First-principles data

Within HSE06@PBE, monoclinic BiSbS3 in C2 (under biaxial strain of +1% in the (001) plane) is found to have a theoretical minimum direct band gap of 1.856 eV.
orthorhombic MoWO6 in Amm2 (sheared by +3.6% between the [100] and [010] axes) was studied in GW (G₀W₀@PBE), where its theoretical minimum direct band gap equals 2.406 eV.
tetragonal TiPbO3 in P4mm (uniaxial strain ∥ [001]: -0.8%) was studied in hybrid DFT (HSE06), where its theoretical minimum direct band gap equals 3.923 eV.
trigonal Zn2Cd3MgS6 in P3m1 was studied in DFT (PBE), where its theoretical minimum direct band gap equals 1.354 eV.
10H-SiC in P3m1 (uniaxial strain ∥ [0001]: -1%) was studied in PBE+D3(BJ), where its theoretical minimum direct band gap equals 3.115 eV. Experimentally, unstrained SiC (cubic, F-43m) has a smallest direct gap of 6.0 eV (300 K).
monoclinic AlGa3O6 in Cm (uniaxial strain ∥ [010]: -0.8%) was studied in GLLB-SC, where its theoretical minimum direct band gap equals 4.835 eV. Measurements on Al0.5Ga1.5O3 (alloy, monoclinic beta, C2/m) find a band gap of 5.15 eV (film, XPS energy loss onset).
monoclinic TaGaBa4O8 in C2/m (uniaxial strain ∥ [100]: +3.6%) was studied in RPBE, where its theoretical minimum direct band gap equals 3.390 eV.
monoclinic Cd6Se5Te in Cm (under biaxial strain of +2.25% in the (010) plane, other dimensions fixed) was studied in PBE0@PBE, where its theoretical minimum direct band gap equals 1.585 eV.
Within HSE06@PBE, trigonal SnHfS4 in P-3m1 (under biaxial strain of +1.6% in the (0001) plane, other dimensions fixed) is found to have a theoretical minimum direct band gap of 2.580 eV.
A-type La2O3 (under biaxial strain of +1.5% in the (10-10) plane, other dimensions fixed) was studied in r2SCAN+D4, where its theoretical minimum direct band gap equals 4.362 eV. Experiment gives La2O3 (C-form, Ia-3) an optical gap of 5.6 eV (film, onset of strong absorption, UV absorption edge).
tetragonal GeSi9 in I-4 (under biaxial strain of -0.8% in the (001) plane) was studied in HSEsol, where its theoretical minimum direct band gap equals 1.664 eV.
SrMgOS in R3m (at 16 GPa) was studied in HSE06@PBE, where its theoretical minimum direct band gap equals 3.663 eV.
A two-dimensional (2D) nanosheet of Sb2Se3 (biaxial in-plane strain ε = +2%) was studied in hybrid DFT (HSE06), where its theoretical minimum direct band gap equals 1.275 eV.
hexagonal Ge3Si3N8 in P-6 was studied in HSE06@PBE, where its theoretical minimum direct band gap equals 4.509 eV.
AlB5N6 in P-6m2 was studied in r2SCAN+rVV10, where its theoretical minimum direct band gap equals 3.919 eV.
rhombohedral ZnCdSe2 in R3m was studied in mBJ, where its theoretical minimum direct band gap equals 2.010 eV. Experimentally, ZnCdSe2 (alloy, F-43m) has a band gap of 2.1 eV (experimental value quoted from Adachi's 2009 compilation).